DFT results

We ran DFT-HSE06 on RbAg2AuS2 (space group C2/m) (C2/m order with 33% unlike pairs) and found that its volume per atom is 31.0 Å^3/atom.

When 87R-SiC (space group R3m) (-1.2% biaxial strain in the (11-20) plane) is calculated with DFT-r2SCAN, the volume per atom is 10.1 Å^3/atom. In experiments on unstrained SiC (R3m), the volume is 10.36 Å³/atom (diffraction).

When In6PBi2Sb3 (space group Cm) (+1% uniaxial strain along [001]) is calculated with DFT-PBEsol, the volume per atom is 34.1 Å^3/atom.

When Nb2MoReSe8 (space group P3m1) (-1% biaxial strain in the (0001) plane) is calculated with SCAN+rVV10, the volume per atom is 21.0 Å^3/atom.

When Ba3Gd2Se6 (space group I4/mmm) is calculated with DFT-PBEsol, the volume per atom is 33.4 Å^3/atom.

When Li2PtF6 (space group Fm-3m) is calculated with OFR2, the volume per atom is 12.5 Å^3/atom. In experiments on Li2PtF6 (P21/c), the volume is 11.02 Å³/atom (diffraction).

When Bi6TeO12 (space group R-3) is calculated with MS2, the volume per atom is 15.3 Å^3/atom.

We ran rVV10 on C8H10O4 (space group P21) and found that its volume per atom is 8.3 Å^3/atom. In experiments on C8H10O4 (P21), the volume is 8.64 Å³/atom (291 K, diffraction).

We ran rev-vdW-DF2 on C2F6Se (space group P21/m) (at 1.5 GPa) (remark: doubtful: two programs disagree under rev-vdW-DF2) and found that its volume per atom is 13.0 Å^3/atom.

When LaInGeN2O2 (space group P3m1) is calculated with WC, the volume per atom is 16.1 Å^3/atom.

We ran DFT-r2SCAN on Pb2Hg2SeTe3 (space group P-4m2) and found that its volume per atom is 39.4 Å^3/atom.

We ran r²SCAN+D3(BJ) on CIN (space group R3m) and found that its volume per atom is 25.7 Å^3/atom.

When ZrW2NbC4 (space group C2/m) is calculated with PET-OMat-S (machine-learned potential), the volume per atom is 11.3 Å^3/atom.

We ran MACE-MPA-0 (machine-learned potential) on Fe4TiSi3 (space group P4/mmm) and found that its volume per atom is 10.8 Å^3/atom.

When Zr2TiS2Se4 (space group P-3m1) is calculated with optPBE-vdW, the volume per atom is 24.3 Å^3/atom.

When Cu2CdGeS2Te2 (space group Fmm2) (+1.5% uniaxial strain along [001]) is calculated with DFT-HSE06, the volume per atom is 24.4 Å^3/atom.

When Sc3O4Br (space group P4/mmm) is calculated with DFT-HSE06, the volume per atom is 14.6 Å^3/atom.

We ran DFT-r2SCAN on MgAg2GeSe4 (space group Ama2) and found that its volume per atom is 26.0 Å^3/atom.

We ran DFT-PBEsol on NbWGe2Si2 (space group C2/m) (+0.8% biaxial strain in the (001) plane) and found that its volume per atom is 14.8 Å^3/atom.

We ran r²SCAN+rVV10 on SnSe2 (space group Pa-3) and found that its volume per atom is 29.0 Å^3/atom. In the lab, SnSe2 (P-3m1) shows a volume of 25.73 Å³/atom (diffraction).

We ran rev-vdW-DF2 on Zr2PtS6 (space group P-31m) (-1% biaxial strain in the (0001) plane) and found that its volume per atom is 21.4 Å^3/atom.

When Ge6Si3C (space group R3m) is calculated with DFT-PBEsol, the volume per atom is 19.7 Å^3/atom.

We ran SevenNet-l3i5 (machine-learned potential) on Co2B (space group I4/mcm) and found that its volume per atom is 8.7 Å^3/atom. In the lab, it shows a volume of 8.85 Å³/atom (diffraction).

We ran SevenNet-l3i5 (machine-learned potential) on TaNbSn4 (space group I422) and found that its volume per atom is 22.7 Å^3/atom.

When CoNi7 (space group Fm-3m) is calculated with DFT-PBEsol, the volume per atom is 10.4 Å^3/atom.

We ran DFT-r2SCAN on Cr3Si-type Nb3Sb (+1% uniaxial strain along [001]) and found that its volume per atom is 18.5 Å^3/atom. Experiment gives unstrained Nb3Sb (Pm-3n) a volume of 18.19 Å³/atom (diffraction).

When BaSr3Pt4Te4 (space group C2/m) (-1% uniaxial strain along [010]) is calculated with DFT-HSE06, the volume per atom is 27.0 Å^3/atom.

We ran DFT-r2SCAN on ScNbO4 (space group I41/a) and found that its volume per atom is 11.0 Å^3/atom.

When Sc5GaN6 (space group C2/m) (+1% biaxial strain in the (001) plane) is calculated with DFT-r2SCAN, the volume per atom is 11.3 Å^3/atom.

When Ni3CuAl2 (space group P3m1) is calculated with mBEEF, the volume per atom is 11.8 Å^3/atom.

We ran HSE06+D3 on Sn2PtS3Se3 (space group P3m1) (+0.5% uniaxial strain along [1-100]) and found that its volume per atom is 23.2 Å^3/atom.

We ran MACE-MPA-0+D3(BJ) (machine-learned potential) on CdHgOTe (space group P-4) (+0.75% biaxial strain in the (001) plane) and found that its volume per atom is 24.3 Å^3/atom.